Calculated properties

Formula; Symmetry; Case; Functional; Remark; Result; experiment
L10 PtMn; -; +3% biaxial strain in the (100) plane; HSE03; -; calculated band gap Eg 0.00 eV; unstrained PtMn (P4/mmm): band gap 0 eV (metallic, no gap)
SrSnNb2O6; R3m; at 4 GPa; WC; -; electronic density of states near the Fermi level (within about 0.2 eV) 0.202 states/eV per atom; -
87R-SiC; R3m; +2.4% biaxial strain in the (11-20) plane; PBEsol; -; "energy relative to the unstrained structure 19.73 meV per atom; average in-plane normal stress (+ tensile, − compressive) 12.32 GPa"; -
LaPt4Si; Cmmm; -; MACE-MPA-0 (machine-learned potential); -; ΔEf -0.91 eV per atom; -
CaLa2PbO6; R-3; -; r2SCAN; -; "elastic tensor component C13 36.90 GPa; elastic tensor component C33 115.7 GPa; elastic tensor component C44 39.68 GPa; Poisson's ratio (Voigt–Reuss–Hill average) 0.269; aggregate compressional wave velocity VP 4.769 km s⁻¹; speed of sound (shear waves, polycrystal) 2.680 km s⁻¹"; -
C12H10Cl2ZnN2O4; P-1; -; HSE06+D3(BJ); -; calculated minimum direct band gap 4.023 eV; -
MnAu9Cu2; P4/mmm; -; PBEsol+DMFT; -; "maximum long-time d-shell magnetic moment in the paramagnetic phase 3.992 μB; largest instantaneous d-electron local moment 4.063 μB"; -
PdTeO3; P21/m; -; LDA; doubtful: it includes the strain energy of another functional's geometry; ΔEf -1.01 eV per atom; -
Sr3As2; R-3c; -; r2SCAN; -; conduction-band effective mass 0.21 m0; -
EuSrTi2O6; I-42m; -0.75% biaxial strain in the (001) plane; PBEsol; -; volume per atom 11.6 Å³ per atom; -
BaIn4GeSi2; P4/mmm; -; HSE06; doubtful: it includes the strain energy of another functional's geometry; ΔEf -0.02 eV per atom; -
YNi4B; P6/mmm; -0.5% biaxial strain in the (0001) plane; r2SCAN; -; "lattice parameter a 4.925 angstrom; c 6.905 angstrom; ρ_calc 7.657 g cm⁻³; ⟨dNN⟩ 2.234 angstrom; minimum distance from B to its nearest neighbors 2.025 angstrom; maximum distance from B to its first-shell neighbors 2.025 angstrom"; -
MgLa2GeO6; R-3; -3% biaxial strain in the (0001) plane; DD-PBE0; -; calculated band gap Eg 6.25 eV; -
Cs3Rb2CuBiSb; R3m; at 6 GPa; HSE06; -; "lattice parameter a 5.903 angstrom; c 27.16 angstrom; ρ_calc 5.859 g cm⁻³; ⟨dNN⟩ 3.113 angstrom; minimum distance from Bi to its nearest neighbors 2.501 angstrom; maximum distance from Bi to its first-shell neighbors 2.501 angstrom"; -
LiTiIrSn; F-43m; -; PET-OMat-S (machine-learned potential); -; "aggregate compressional wave velocity VP 4.822 km s⁻¹; speed of sound (shear waves, polycrystal) 2.535 km s⁻¹; Debye temperature derived from elastic moduli 336.7 K"; -
C9H8BrNO; P-1; -; HSE06+D3(BJ); doubtful: it includes the strain energy of another functional's geometry; ΔEf -0.08 eV per atom; -
C7H4Cl2O; P21; -1.5% biaxial strain in the (001) plane; r²SCAN+D4; doubtful; mh* (harmonic average over directions) 2.744 m0; -
Bi4Se3; C2/m; -; PBEsol; -; ΔEf -0.25 eV per atom; -
Ga5N3As2; I4/mmm; -; PBEsol; -; electronic density of states near the Fermi level (within about 0.2 eV) 0.297 states/eV per atom; -
Ti2WMoCo8; P3m1; +5.4% shear strain between [0001] and [1-100]; r2SCAN; doubtful; "electronic density of states near the Fermi level (within about 0.4 eV) 1.077 states/eV per atom; spin polarization ratio near the Fermi energy -34.58 %; largest atomic spin magnetic moment 1.770 μB; energy relative to the unstrained structure 7.452 meV per atom; shear stress 3.579 GPa"; -
KTlAu2I4; I222; -2.4% biaxial strain in the (010) plane; r2SCAN; -; "mh* (harmonic average over directions) 3.015 m0; energy relative to the unstrained structure 2.404 meV per atom; average in-plane normal stress (+ tensile, − compressive) -0.405 GPa"; -
Ir2PbB2; I4/mmm; -; r2SCAN; doubtful; electronic density of states near the Fermi level (within about 0.2 eV) 0.465 states/eV per atom; -
Sc2S2Se; R-3m; -; SCAN+rVV10; -; calculated minimum direct band gap 2.599 eV; -
CaGa4O7; C2/c; +2.4% uniaxial strain along [100], other dimensions held; r2SCAN; -; "⟨dNN⟩ 1.882 angstrom; minimum distance from Ca to its nearest neighbors 2.350 angstrom; maximum distance from Ca to its first-shell neighbors 2.409 angstrom"; -